DFT results

crystal	symmetry	case	method	remark	formation enthalpy [eV per atom]	experiment
GaIn<sub>2</sub>AlTeSe<sub>3</sub>	Cm	-	PBE+D3(BJ)	-	-0.46	-
Co<sub>2</sub>MoTi<sub>3</sub>	Fmm2	-	DFT (PBE)	-	-0.23	-
rhombohedral bismuth(III) iodide	R-3	freestanding sheet, 1 layer thick	DFT-LDA	-	-0.77	-
K4ZnPAs	#160	-	PW91	doubtful: it includes the strain energy of another functional's geometry	-0.49	-
ZrSSe	P3m1	freestanding sheet, 1 layer thick	PET-OMAD-S+D3(BJ) (machine-learned potential)	-	-1.34	-
Hf2TiMoSi8	P2	-	DFT (PBE)	-	-0.49	-
1T-PtSSe	-	-	PET-MAD-S 1.6 (machine-learned potential)	doubtful: it includes the strain energy of another functional's geometry	-0.43	-
SnGeSe<sub>2</sub>	Cmc2<sub>1</sub>	-	PET-OMat-S (machine-learned potential)	-	-0.32	-
FeOCl-type hafnium chloronitride	-	freestanding sheet, 1 layer thick	r²SCAN+rVV10	doubtful: it includes the strain energy of another functional's geometry	-2.19	-
Zn<sub>2</sub>Co<sub>3</sub>O<sub>8</sub>	P6<sub>3</sub>mc	-	DFT (PBEsol)	-	-1.13	-
AlGa<sub>3</sub>PBi<sub>2</sub>Sb	Cm	-	DFT (PBEsol)	-	-0.06	-
palladium monosilicide	P4/nmm	-	DFT (PBEsol)	doubtful: it includes the strain energy of another functional's geometry	-0.57	PdSi (Pnma): formation enthalpy = -54 kJ/mol
lithium thioantimonate(III)	R-3	-	DFT (PBE)	-	-0.97	-
Al<sub>3</sub>Cu<sub>2</sub>AgO<sub>6</sub>	C2/m	-	DFT (PBEsol)	-	-2.08	-
HfNi4As2	P42/mnm	-	revTPSS	doubtful: it includes the strain energy of another functional's geometry	-0.56	-
WTiO4	Imm2	-	DFT (PBEsol)	-	-2.35	-
InScFeS<sub>4</sub>	Imma	-	MS2	doubtful: it includes the strain energy of another functional's geometry	-1.02	-
CuInSe2	R3m	-	PET-OMat-S (machine-learned potential)	-	-0.39	CuInSe2 (I-42d): formation enthalpy = -200 kJ/mol
Al<sub>4</sub>C	R-3m	-	DFT (r2SCAN)	doubtful: it includes the strain energy of another functional's geometry	0.33	-
ReMoW<sub>2</sub>S<sub>8</sub>	Pm	freestanding sheet, 1 layer thick	PBE+D3(BJ)	-	-0.72	-
BiSbTe<sub>4</sub>	C2/m	-	PET-OMAD-S (machine-learned potential)	-	-0.08	-
WNbSe<sub>4</sub>	Cm	freestanding sheet, 1 layer thick	PBE+D3(BJ)	-	-0.57	-
TiHfS<sub>2</sub>Se<sub>2</sub>	P2/m	freestanding sheet, 1 layer thick	rVV10	-	-1.27	-
MoPt2-type Pt<sub>2</sub>V	Immm	-	PET-MAD-S 1.6 (machine-learned potential)	-	-0.59	formation enthalpy = -111.6 kJ/mol, or -0.3856 eV/atom (direct synthesis calorimetry at 1473 K)
HfTa3O8	Pmmm	-	MACE-MPA-0 (machine-learned potential)	-	-2.95	-
NbWTe4	Pmn21	-	DFT-LDA	doubtful: it includes the strain energy of another functional's geometry	-0.29	-
ZrSnSe4	P2/m	-	DFT-LDA	-	-0.83	-
InAlO<sub>3</sub>	R3c	-	DFT (r2SCAN)	doubtful: it includes the strain energy of another functional's geometry	-2.49	-
caesium hexafluorobismuthate	R-3	-	SevenNet-l3i5 (machine-learned potential)	-	-2.28	-
AuAsO4	C2/c	-	DFT (PBE)	doubtful	-0.73	-
NbW3Se4Te4	Pm	-	PET-OMat-S (machine-learned potential)	doubtful: it includes the strain energy of another functional's geometry	-0.35	-
Ga3BP4	R3m	-	LAK	doubtful: it includes the strain energy of another functional's geometry	-0.35	-